r2SCAN gives ZnGaNO in Pca21 (-1.5% uniaxial strain along [100]) a volume of 11.6 A^3/atom.
TM predicts that LuCaRbF6 in P-6, hexagonal has a volume of 13.5 A^3/atom.
HSE06+D3 predicts that C6H10Br2N2Pt in P2_1/c, monoclinic (at 4 GPa) has a volume of 9.7 A^3/atom. In the lab, C6H10Br2N2Pt (P21/c) at ambient pressure shows a volume of 12.18 Å³/atom (190 K, diffraction).
r2SCAN predicts that Sn2Au2Np in I4/mmm, tetragonal (remark: not the ground state) has a volume of 24.0 A^3/atom.
PET-OMat-S (machine-learned potential) predicts that ordered Sn0.4Ge0.6Se0.4Te0.6 in Imm2, orthorhombic (-1.5% uniaxial strain along [001]) has a volume of 28.3 A^3/atom.
r²SCAN+D3(BJ)-ATM gives Ru2TaZr in P4/mmm, tetragonal (+1.2% uniaxial strain along [100]) a volume of 16.5 A^3/atom.
non-SCC DFTB (tight binding) predicts that SiO2 in Fd-3m, cubic (+4.5% uniaxial strain along [111]) has a volume of 16.5 A^3/atom. When unstrained SiO2 (Fd-3m) is measured, the volume is 15.04 Å³/atom (diffraction).
PBEsol gives Ca2N2I in C2/c, monoclinic a volume of 19.4 A^3/atom.
r²SCAN-L predicts that ZnSe in P63/mmc has a volume of 19.2 A^3/atom. Measurements on ZnSe (F-43m) find a volume of 22.55 Å³/atom (diffraction).
rev-vdW-DF2 predicts that Sn in R-3m has a volume of 29.4 A^3/atom. As measured, Sn (I41/amd) has a volume of 27.05 Å³/atom (diffraction).
PBEsol gives W2B in I4/mcm, tetragonal (-1.5% uniaxial strain along [001]) a volume of 12.1 A^3/atom. In experiments on unstrained W2B (I4/mcm), the volume is 12.26 Å³/atom (diffraction).
r²SCAN-L gives MgS in P6_3mc, hexagonal (started as P63mc) a volume of 22.3 A^3/atom. As measured, MgS (Fm-3m) has a volume of 17.61 Å³/atom (diffraction).